Simulation summary

crystal; symmetry; system; theory; remark; result; expt.
As4C16Hf15Ti4; P-3m1; element: As; DFT (r2SCAN); -; average As 3d5/2 screening shift -0.25 eV; -
CoGe3Mn4; P-31m; -; DFT (r2SCAN); -; net magnetization 1.81 μB/atom; -
BaKNbO6Sn; P4/nmm; -; DFT (r2SCAN); -; "crystallographic density D_x 5.97 g/cm3; cohesive energy (E_coh) 5.60 eV/atom"; -
CdO16Sn11Sr4; P1; -; DFT (r2SCAN); -; "shear modulus 20 GPa; Young's modulus (Y) 51 GPa"; -
BaPd2Zn2; I4/mmm; -; DFT (r2SCAN); -; calculated band gap E_g 0.00 eV; -
Ti2NiPt; Pmmn; -; DFT (r2SCAN); -; formation energy from the elements -0.69 eV/atom; -
F2GaH2N(011) slab; P212121; against: InP; band alignment (HSE06, as a correction to r2SCAN+rVV10); about 0.4 eV less on a face of like energy; E_v(InP) − E_v (HSE06, lowest-energy facet) 4.43 eV; -
LuPO4; I41/a; -; DFT (r2SCAN); -; calculated band gap E_g 6.56 eV; LuPO4 (I41/amd): optical gap 8.6 eV (host exciton creation energy)
O4PbZr; P2/c; -; DFT (r2SCAN); -; formation energy from the elements -2.32 eV/atom; -
LiMgNiSb(110) slab; F-43m; -; RPBE; -; E_ads(H) from RPBE -0.43 eV; -
DyO4V; I41/a; -; DFT (r2SCAN); 4f moments left out; net magnetization 0.00 μB/atom; -
BiCuI2S; P3m1; -; r2SCAN+rVV10; -; "crystallographic density D_x 6.11 g/cm3; energy relative to the most stable decomposition products 49 meV/atom; cohesive energy (E_coh) 2.91 eV/atom"; -
MgZnSiO4; Pnma; -; hybrid DFT (HSE06); -; calculated band gap E_g 5.56 eV; -
Ag3Hg2Sc(101) slab; C2/m; -; DFT (r2SCAN); -; E_vac − E_F 4.07 eV; -
Dy2O2(O2); C2/m; (11-1) surface; DFT (r2SCAN); -; specific surface energy 1.02 J m-2; -
Mg3SiTe; R-3m; -; an optimally tuned hybrid (PBE-based); -; "tuned fraction of short-range exact exchange 19.8 %; Wannier function spread (tuning orbital) 4.20 Å²"; -